Computed values

We ran rev-vdW-DF2 on SnBr₂ (P4₂/mnm, tetragonal) and found that its energy relative to the Pnma structure is 46.63 meV/atom.

We ran DFT-LDA on TaLi₃O₄ (Pmn2₁, orthorhombic) (at 7.5 GPa) and found that its calculated smallest direct gap is 4.010 eV. Experiment gives TaLi3O4 (alloy, Fm-3m) at ambient pressure a smallest direct gap of 4.95 eV (diffuse reflectance).

When Al₄Ni₅Mo (P4/mmm, tetragonal) (+1.5% (001) biaxial strain) is calculated with hybrid DFT (HSE06), the calculated band gap is 0.0 eV.

We ran EAM (force field) on W₅Ta₂Ti (Pm, monoclinic) (remark: without LO-TO splitting) and found that its highest zone-center phonon is 279 cm⁻¹.

When ordered LaScHf₀.₅Zr₀.₅Pt₂ (C222, orthorhombic) is calculated with AM05, the volume is 22 Å³ per atom.

When vacancy-ordered double perovskite PtCs₂Cl₆ (Fm-3m, cubic) is calculated with GLLB-SC, the hole mass (harmonic mean over directions) is 4.509 m_e.

When Mn2Fe3Co2Pt (C2/m) (+3.6% uniaxial strain along [001]) is calculated with DFT-LDA, the magnetic moment is 2.2 μB per atom.

When C₁₂H₁₀N₂Te₂ (P1, triclinic) (at 3 GPa) is calculated with r²SCAN+rVV10, the calculated smallest direct gap is 1.656 eV.